At the HSE06 level, orthorhombic Al3GaN2Sb2 (space group Cmm2) shows a computed VBM–CBM gap of 0.0 eV. According to HSE06, the (110) surface of Pb3S2I2 (space group C2/m) (12.3 Å film) has a computed VBM–CBM gap of 2.5 eV. At the HISS+SOC level, cubic barium difluoride (space group Fm-3m) shows a computed VBM–CBM gap of 9.7 eV. Experiment gives it a band gap of 10.6 eV (probably a direct gap, at 298 K, by two-photon absorption). According to HSE12s, a nanosheet of monoclinic TiZrHfS6 (space group Cm) (2-layer slab) (remark: doubtful: the run may have ended in a false, metastable or unconverged electronic or spin state) has a computed VBM–CBM gap of 1.5 eV. According to HSE06, a (100)-oriented surface of monoclinic Sc5SbSe5 (space group C2/m) (5.8-Å-thick slab) has a computed VBM–CBM gap of 0.5 eV. According to PBEsol, cubic SrSiS3 (space group Pm-3m) has a computed VBM–CBM gap of 0.0 eV. At the LDA level, the (110) surface of HfTiNbSi6 (space group Imm2) (9.1 Å film) shows a computed VBM–CBM gap of 0.0 eV. At the HSE06 level, the (110) surface of Ag2Cu (space group P4/nmm) (8.0 Å film) shows a computed VBM–CBM gap of 0.0 eV. At the HISS level, a (001)-oriented surface of orthorhombic WYN2 (space group Pnma) (15.6-Å-thick slab) shows a computed VBM–CBM gap of 0.0 eV. According to HSEsol, MgPSe3 (space group R-3) has a computed VBM–CBM gap of 3.0 eV. At the mBEEF level, the (010) surface of Hf3Pd2NiGaAl2 (space group Amm2) (6.1 Å film) shows a computed VBM–CBM gap of 0.0 eV. At the HISS level, the (101) surface of scheelite-type ScVO4 (space group I41/a) (8.8 Å film) shows a computed VBM–CBM gap of 5.1 eV. As measured, bulk ScVO4 (I41/amd) has an optical gap of 3.49 eV (77 K, lowest band of the luminescence excitation spectrum). At the HSEsol level, orthorhombic CdBe2Se3 (space group Fdd2) shows a computed VBM–CBM gap of 3.3 eV. According to HSE06, a (010)-oriented surface of orthorhombic Ag3AuMg (space group Cmcm) (10.4-Å-thick slab) has a computed VBM–CBM gap of 0.0 eV. According to LDA, purple gold (AuAl2) has a computed VBM–CBM gap of 0.0 eV. In experiments on it, the band gap is 0 eV (a metal, no gap). At the WC level, a (001)-oriented surface of orthorhombic PdRu5Zr6 (space group Immm) (6.9-Å-thick slab) shows a computed VBM–CBM gap of 0.0 eV. According to HSE06, a (110) thin film of Cu2PdSc2 (approximately 12 Å thick, indexed in the ordered unit cell, with Ni on the outermost Cu sites) has a computed VBM–CBM gap of 0.0 eV. At the PBEsol level, monoclinic PbGe8C (space group Cm) shows a computed VBM–CBM gap of 0.0 eV. According to HISS, W2Mo2Ru10AgIr (space group Imm2) has a computed VBM–CBM gap of 0.0 eV. At the HSE06 level, triclinic InSbS3Se (space group P1) shows a computed VBM–CBM gap of 2.8 eV. According to HSE06, tetragonal Sc4YMg (space group P4/mmm) has a computed VBM–CBM gap of 0.0 eV. At the PBEsol+DMFT level, a (100)-oriented surface of cupric molybdate-III (space group P-1) (13.9-Å-thick slab) (remark: not the ground state) shows a computed VBM–CBM gap of 0.0 eV. According to LDA, tetragonal Y3CBi (space group P4/mbm) has a computed VBM–CBM gap of 0.0 eV. According to rMS-RPBEl, a (111)-oriented surface of pyrite-type platinic oxide (8.5-Å-thick slab) has a computed VBM–CBM gap of 0.0 eV. Measurements on PtO2 (P-3m1) find a band gap of 1.3 eV (film, optical).